DFT results

* GeAsSe (space group Pnna, no. 52): r2SCAN+rVV10 volume 26 Å³ per atom; vs measured: volume 24.94 Å³/atom (diffraction)
* ferric niobate (space group C2/m, no. 12): r2SCAN+U volume 13 Å³ per atom; vs measured: volume 12.11 Å³/atom (diffraction)
* Nd2Fe15Al2 intermetallic (space group R-3m, no. 166): r2SCAN meta-GGA volume 14 Å³ per atom
* TiAl2 (space group I41/amd): r2SCAN meta-GGA volume 16 Å³ per atom; vs measured: TiAl2 (Cmmm): volume 16.09 Å³/atom (diffraction)
* V5Se2S6 (space group C2/m, no. 12): r2SCAN meta-GGA volume 18 Å³ per atom
* bismuth selenide Bi3Se4 (space group R-3m, no. 166): rev-vdW-DF2 volume 29 Å³ per atom; vs measured: volume 29.67 Å³/atom (diffraction)
* zincblende beryllium selenide: r2SCAN+rVV10 volume 17 Å³ per atom
* barium nickel fluoride BaNi2F6 (space group P-31m, no. 162): r2SCAN+U volume 15 Å³ per atom
* FeB-type LaCu, spin-paired calculation: r2SCAN meta-GGA volume 25 Å³ per atom
* lanthanum iridium germanide La2IrGe3 (space group P6/mmm, no. 191): r2SCAN meta-GGA volume 23 Å³ per atom
* HfTiC2 (space group R-3m): r2SCAN meta-GGA volume 11 Å³ per atom
* Bi3FeO6 (space group Cmc21): r2SCAN+U volume 15 Å³ per atom
* barium lead chloride Ba3PbCl8 (space group Pm, no. 6): r2SCAN meta-GGA volume 29 Å³ per atom
* LiNi2Rh intermetallic (space group Cmmm, no. 65): r2SCAN meta-GGA volume 12 Å³ per atom
* ordered Ga0.75Al0.25N (space group Pm, no. 6): r2SCAN meta-GGA volume 11 Å³ per atom
* LaRhGe2 (space group Cmcm): r2SCAN+rVV10 volume 20 Å³ per atom
* barium calcium phosphide Ba2CaP2 (space group Ibam, no. 72): r2SCAN+rVV10 volume 33 Å³ per atom
* Sc3Ni2Al3 intermetallic (space group P-62m, no. 189): r2SCAN meta-GGA volume 17 Å³ per atom
* SrCd(CO3)2 (space group R-3, no. 148): r2SCAN meta-GGA volume 13 Å³ per atom
* lead titanium oxide Pb2Ti3O8 (space group C2/m, no. 12): r2SCAN+rVV10 volume 14 Å³ per atom
* CuAlTeS (space group I2_12_12_1, no. 24): r2SCAN+rVV10 volume 22 Å³ per atom
* silver hafnium fluoride Ag3Hf2F14 (space group C2/m, no. 12): r2SCAN meta-GGA volume 15 Å³ per atom; vs measured: volume 14.76 Å³/atom (diffraction)
* magnesium vanadium oxide MgVO3 (space group Cmcm, no. 63): r2SCAN+U+rVV10 volume 14 Å³ per atom; vs measured: MgVO3 (Cmmm): volume 13.88 Å³/atom (diffraction)
* ordered Mg0.5Hg0.5SnP2 (space group I-4, no. 82): r2SCAN meta-GGA volume 25 Å³ per atom